Calculated properties

r2SCAN meta-GGA predicts that B2 RuAl (-1.5% uniaxial strain along [111]) has a cell parameter a of 2.975 Å, a density of 8.081 g/cm3, a mean nearest-neighbor separation of 2.544 Å, a d_min(Al–first shell) of 2.544 Å, a largest Al–ligand distance in the first coordination shell of 2.587 Å and a mean ε_trans of 0.362 %. Measurements on unstrained RuAl (Pm-3m) find a = 2.992 Å (quoted from Fleischer et al.). Measurements on unstrained RuAl (B2, Pm-3m) find a density of 7.95 g/cm³.

r²SCAN+rVV10 predicts that WOCl₄ [I4] (+1% biaxial strain in the (001) plane) has a cell parameter a of 8.513 Å, a lattice constant c of 3.893 Å, a density of 4.022 g/cm3, a mean nearest-neighbor separation of 2.106 Å, a d_min(Cl–first shell) of 2.293 Å and a largest Cl–ligand distance in the first coordination shell of 2.293 Å. In the lab, unstrained WOCl4 (tetragonal, I4) shows a = 8.463, c = 3.989 Å (X-ray powder diffraction) and a density of 3.95 g/cm³.

r2SCAN meta-GGA predicts that RhPt₂ [Immm] has a cell parameter a of 2.759 Å, a lattice parameter b of 3.887 Å, a lattice constant c of 8.261 Å, a density of 18.48 g/cm3 and a mean nearest-neighbor separation of 2.736 Å.

r2SCAN meta-GGA gives Cu3As2O8 [P-1] (remark: not the ground state) a cell parameter a of 5.042 Å, a lattice parameter b of 5.482 Å, a lattice constant c of 6.347 Å, a density of 5.053 g/cm3 and a mean nearest-neighbor separation of 1.743 Å. In the lab, Cu3As2O8 (monoclinic, P21/c) shows a density of 5.16 g/cm³.

DFT (PBEsol) gives EuAgSF [P4/nmm] a cell parameter a of 3.963 Å, a lattice constant c of 8.913 Å, a density of 7.375 g/cm3 and a mean nearest-neighbor separation of 2.573 Å.

r2SCAN meta-GGA predicts that RbKGaF₅ [Pmmm] has a cell parameter a of 3.880 Å, a lattice parameter b of 5.894 Å, a lattice constant c of 6.211 Å, a density of 3.381 g/cm3 and a mean nearest-neighbor separation of 2.135 Å.

r2SCAN meta-GGA predicts that Ba2RuZnO6 [Fm-3m] (remark: not the ground state) has a cell parameter a of 8.068 Å, a density of 6.794 g/cm3, a mean nearest-neighbor separation of 2.131 Å, a d_min(O–first shell) of 1.928 Å and a largest O–ligand distance in the first coordination shell of 2.106 Å.

r²SCAN+D3(BJ) gives PF₃ [Ama2] (at 0.5 GPa) (remark: doubtful) a cell parameter a of 7.748 Å, a lattice parameter b of 7.974 Å, a lattice constant c of 4.190 Å and a change in cell volume of -6.134 %.

r²SCAN+rVV10 gives trigonal GeSb₄Te₇ (+1.6% uniaxial strain along [1-100]) a cell parameter a of 4.317 Å, a lattice constant c of 23.90 Å, a density of 6.313 g/cm3, a mean nearest-neighbor separation of 3.008 Å, a d_min(Sb–first shell) of 2.995 Å and a largest Sb–ligand distance in the first coordination shell of 3.182 Å. Measurements on unstrained GeSb4Te7 (trigonal, P-3m1) find a = 4.25, c = 23.852 Å and a density of 6.503 g/cm³ (calculated from lattice parameters).

DFT (PBEsol) gives Ge₃SSeTe [Cm] a cell parameter a of 7.091 Å, a lattice parameter b of 3.961 Å, a lattice constant c of 9.629 Å, a density of 5.607 g/cm3, a mean nearest-neighbor separation of 2.613 Å and a mean Ge–neighbor distance (3 nearest neighbors) of 2.669 Å.

r2SCAN meta-GGA predicts that Mg3NBi [Pm-3m] has a cell parameter a of 4.396 Å, a density of 5.785 g/cm3 and a mean nearest-neighbor separation of 2.380 Å.

r2SCAN meta-GGA gives MgZn2Se3 [I-4m2] a cell parameter a of 4.065 Å, a lattice constant c of 17.32 Å, a density of 4.549 g/cm3, a mean nearest-neighbor separation of 2.479 Å, a d_min(Mg–first shell) of 2.551 Å and a largest Mg–ligand distance in the first coordination shell of 2.551 Å.

r2SCAN meta-GGA gives Sn₅S₂Se₂Te [R3m] (-1.2% biaxial strain in the (10-10) plane) (remark: doubtful: the cell's symmetry or starting geometry may have kept it from a lower structure) a cell parameter a of 4.223 Å, a density of 5.780 g/cm3, a mean nearest-neighbor separation of 2.969 Å, a d_min(Sn–first shell) of 2.921 Å, a largest Sn–ligand distance in the first coordination shell of 3.153 Å and a strain along the (101̄0) plane normal of 0.176 %.

r2SCAN meta-GGA gives SrCu₂SiSSe₃ [P1] a cell parameter a of 6.055 Å, a lattice parameter b of 6.156 Å, a lattice constant c of 6.341 Å, a density of 4.672 g/cm3, a mean nearest-neighbor separation of 2.361 Å and a d_min(Si–first shell) of 2.150 Å.

r2SCAN meta-GGA predicts that IrNiGeSi [Pmn2₁] has a cell parameter a of 3.505 Å, a lattice parameter b of 5.303 Å, a lattice constant c of 5.986 Å, a density of 10.49 g/cm3 and a mean nearest-neighbor separation of 2.367 Å.

r2SCAN meta-GGA gives FeCr₂S₄ [C2/m] (at 6 GPa) a cell parameter a of 11.45 Å, a lattice parameter b of 3.124 Å, a lattice constant c of 5.620 Å, a density of 5.265 g/cm3, a mean nearest-neighbor separation of 2.226 Å and a d_min(Fe–first shell) of 2.226 Å. In experiments on FeCr2S4 (C2/m), a = 12.84, b = 3.44, c = 5.94 Å (X-ray diffraction, on the paper's own axes). In experiments on FeCr2S4 (zolenskyite, C2/m) at ambient pressure, the density is 4.09 g/cm³.